Formula	Symmetry	System	Functional	Remark	Result	measured
BiCu3La3Sb3	R3m, no. 160	(10-17) face	DFT-r2SCAN	-	surface energy 0.47 J/m²	-
Ni2O3	R-3c	(0001) surface	DFT-r2SCAN	-	surface energy 0.90 J/m²	-
CrAlBeO4	Pnma, no. 62	-	r2SCAN+U	-	bulk modulus 230 GPa	-
T′-phase CuLa2O4	-	-	r2SCAN+U	-	computed least direct gap 1.05 eV	-
MoB3As5	P3m1, no. 156	-	DFT-r2SCAN	-	shear modulus 105 GPa; Young's modulus 250 GPa	-
ordered KGa0.75Al0.25O2	Pca2_1, no. 29	-	DFT-HSE06	-	computed band gap 5.19 eV	-
Te2Se	C2, no. 5	temperature: 900, bands: hse06, carriers: electrons, doping: 19	AMSET without the carriers' screening of phonons (r2SCAN's bands fitted to HSE06's, with spin-orbit coupling)	-	share of polar phonons in the pure crystal's scattering of electrons at 900 K 66 %; rate at which polar phonons scatter electrons in the pure crystal at 900 K 53.6 per ps; Seebeck coefficient with 10¹⁹ electrons per cm³ at 900 K by AMSET -351 μV/K	-
GaMg2	Pnma, no. 62	-	DFT-r2SCAN	-	ratio of the second-greatest to the greatest of the three principal plasma energies 0.85; share of sunlight that a flat surface absorbs 24 %; transmittance of daylight through a film 10 nm thick 12 %; plasmonic quality −ε1/ε2 at 300 nm 2.63; reflectance at 300 nm 81 %; contrast of the reflectance between polarisations at 300 nm 3 points	-
Cr2BaP2	I4/mmm, no. 139	-	DFT-r2SCAN	-	shear modulus 38 GPa; Young's modulus 94 GPa	-
Sn4SrTe5	I4, no. 79	temperature: 600, bands: hse06, carriers: holes, doping: 19	phonons at Γ and the response to a field (r2SCAN+rVV10)	-	static permittivity, as AMSET was given it 335.5; polar phonon's effective energy 15 meV	-
Tc8ZrSc3	P3m1, no. 156	(01-12) face	DFT-r2SCAN	-	surface energy 2.49 J/m²	-
BaTe3	P-42_1m, no. 113	-	DFT-r2SCAN	-	computed band gap 1.13 eV	-
CsSmCdTe3	Cmcm	-	DFT-HSE06	without spin-orbit coupling	complexity factor of the holes in HSE06 1.8; hole mass in HSE06, in the lightest direction 0.21 mₑ; hole mass in HSE06, in the heaviest direction 1.90 mₑ; least vertical distance from the holes' band to the next, near its edge, in HSE06 0.07 eV; assured complexity factor of the holes in HSE06 1.8; assured density-of-states mass of the holes in HSE06 0.71 mₑ	-
Sn2Ba	P-3m1, no. 164	-	HSE06 with spin-orbit coupling	-	inversion energy by HSE06 (negative if inverted) -1.50 eV; band gap by HSE06 with spin-orbit coupling 0.00 eV; topological band gap by HSE06 0.00 eV	-
Ga4SnS4	Pa-3	(110) surface	DFT-r2SCAN	-	surface energy 0.70 J/m²	-
tetragonal GeO2	-	temperature: 300, grain: 20	DFT-r2SCAN	-	lattice thermal conductivity along c at 300 K by the Boltzmann equation in r2SCAN 62.23 W/(m K)	GeO2 (P42/mnm): thermal conductivity 52.9 W/(m K) (film, 1100 nm, along c, 300 K, time-domain thermoreflectance)
ordered CaHf0.5Zr0.5S3	P2_1/c, no. 14	-	r2SCAN, of the electrons alone, at long wavelengths	-	birefringence 0.104; refractive index 2.801	-
Fe3Mn3Si2	R3m, no. 160	-	DFT-r2SCAN	-	bulk modulus 138 GPa	-
TiRuSi4	F222	-	DFT-r2SCAN	-	net magnetic moment 0.00 μB per atom	-
Co2LaCaH6	Fm-3m, no. 225	(110) face	DFT-r2SCAN	-	surface energy 0.70 J/m²	-
Tc3N	P-6m2, no. 187	(0001) face	DFT-r2SCAN	-	surface energy 1.82 J/m²	-
Ti2SiN	R-3m, no. 166	-	DFT-r2SCAN	-	density 4.58 g/cm³; energy above competing phases 181 meV/atom; cohesive energy 5.89 eV/atom; states at Fermi level 0.59 per eV per atom	-
diamond cubic Si	-	-	DFT-r2SCAN	-	electron-phonon coupling λ with 0.1 holes per atom in r2SCAN 0.35; logarithmic mean energy of the phonons that couple with 0.1 holes per atom in r2SCAN 31.8 meV; superconducting temperature by anisotropic theory with 0.1 holes per atom in r2SCAN 0.5 K; superconducting temperature with 0.1 holes per atom in r2SCAN 0.5 K	Si (cubic, Fd-3m): superconducting temperature 0.35 K (heavily boron-doped, above solubility limit)
Pb3Y	Pm-3m, no. 221	(111) face	DFT-r2SCAN	-	work function 3.78 eV	-